{"formula": "Ba2GaNbO6", "sg": "Fm-3m, no. 225", "xc": "r²SCAN", "formation energy from the elements [eV atom⁻¹]": -2.94}
{"formula": "LaYAu2Si2", "sg": "P-6m2, no. 187", "xc": "r²SCAN", "shear elastic modulus [GPa]": 50, "E-modulus [GPa]": 128}
{"formula": "SrOs2P2", "sg": "I4/mmm, no. 139", "xc": "GGA-PBE", "crystallographic density D_x [g/cc]": 9.31, "energy relative to the most stable decomposition products [meV per atom]": -57, "cohesive energy [eV atom⁻¹]": 5.73, "DOS at the Fermi level [per eV per atom]": 0.39}
{"formula": "LiNi2Si2", "sg": "I4/mmm, no. 139", "xc": "r²SCAN", "crystallographic density D_x [g/cc]": 4.48, "energy relative to the most stable decomposition products [meV per atom]": 49, "cohesive energy [eV atom⁻¹]": 4.43, "DOS at the Fermi level [per eV per atom]": 0.36}
{"formula": "CaWO4", "sg": "I4_1/amd, no. 141", "xc": "HSE", "theoretical minimum vertical gap between the valence and conduction bands [eV]": 6.03}
{"formula": "monoclinic Dy2O3", "sg": "C2/m", "xc": "GGA-PBEsol", "mean atomic volume [Å³ per atom]": 13.5, "observed": "Dy2O3 (Ia-3): volume = 15.01 Å³/atom (diffraction)"}
{"formula": "LaOsSi3", "sg": "I4mm, no. 107", "xc": "r²SCAN", "net spin moment [μB per atom]": 0.00}
{"formula": "CuFe2O2F4", "sg": "P2_1/c, no. 14", "xc": "a study of an altermagnet's splitting in HSE06 (with r2SCAN+rVV10's k-mesh correction)", "remark": "from a coarse k-mesh", "HSE06 mean altermagnetic band splitting [eV]": 0.050}
{"formula": "Ba2FeRuO6", "sg": "R-3m", "xc": "r²SCAN", "crystallographic density D_x [g/cc]": 6.56, "energy relative to the most stable decomposition products [meV per atom]": 7, "cohesive energy [eV atom⁻¹]": 5.39}
{"formula": "W3MoO8", "sg": "P3m1", "xc": "r²SCAN", "theoretical bandgap [eV]": 0.00}
{"formula": "V2N", "sg": "Pnnm", "xc": "GGA-PBE", "K_0 [GPa]": 257}
{"formula": "Hg3Au2S4", "sg": "P-42c, no. 112", "xc": "r2SCAN+rVV10", "crystallographic density D_x [g/cc]": 8.51, "energy relative to the most stable decomposition products [meV per atom]": 39, "cohesive energy [eV atom⁻¹]": 2.60}
{"formula": "Sb2S3", "sg": "P2_1/m, no. 11", "xc": "a learned potential, which relaxed it where DFT didn't", "MLFF-relaxed volume [Å³ per atom]": 26.49, "ΔE_f (MLIP-only relaxation) [eV atom⁻¹]": -0.266, "ML-predicted energy above hull at the ML-relaxed geometry [meV per atom]": 48}
{"formula": "MgAl3", "sg": "Pm-3m, no. 221", "case": "no spin", "xc": "r²SCAN", "crystallographic density D_x [g/cc]": 2.53, "cohesive energy [eV atom⁻¹]": 3.11, "DOS at the Fermi level [per eV per atom]": 0.33}
{"formula": "Na4TaO4Cl", "sg": "C2/c", "xc": "GGA-PBE", "net spin moment [μB per atom]": 0.00}
{"formula": "Ca5Mn3Tc8O24", "sg": "R3, no. 146", "xc": "HSE", "theoretical bandgap [eV]": 2.56}
{"formula": "Rb5Nb4VO15", "sg": "Pma2, no. 28", "xc": "r2SCAN+rVV10", "formation energy from the elements [eV atom⁻¹]": -2.71}
{"formula": "Na3La2(BO3)3", "sg": "C2, no. 5", "xc": "r²SCAN", "net spin moment [μB per atom]": 0.00}
{"formula": "WAsTe", "sg": "R-3m", "xc": "r2SCAN+rVV10", "net spin moment [μB per atom]": 0.00}
{"formula": "ZrReMn", "sg": "Imma, no. 74", "xc": "GGA-PBE", "crystallographic density D_x [g/cc]": 11.37, "energy relative to the most stable decomposition products [meV per atom]": -4, "cohesive energy [eV atom⁻¹]": 6.28, "DOS at the Fermi level [per eV per atom]": 0.87}
{"formula": "BaGeS3", "sg": "P2_1/c, no. 14", "xc": "r2SCAN+rVV10", "mean atomic volume [Å³ per atom]": 26.3}
{"formula": "RbLaO2", "sg": "R-3m, no. 166", "xc": "G0W0 from r2SCAN", "theoretical minimum direct gap minus fundamental gap from G0W0, excluding exciton binding [eV]": 0.00}
{"formula": "AsClF4", "sg": "Pmmn, no. 59", "xc": "rev-vdW-DF2", "mean atomic volume [Å³ per atom]": 19.0}
{"formula": "LiMn3O6", "sg": "P2_1/m, no. 11", "xc": "r2SCAN+U", "mean atomic volume [Å³ per atom]": 9.7}